At the DD-r2SCANH level, MgCdZnO3 (space group P3m1) shows a calculated band gap Eg of 2.3 eV.
At the HLE17 level, SrCuSeF (space group P4/nmm) (ε_[110] = -1%, uniaxial) shows a calculated band gap Eg of 2.3 eV. Measurements on SrCuSeF (P4/nmm) find an optical gap of 2.8 eV (at an unstated temperature, by optical transmission, on a film).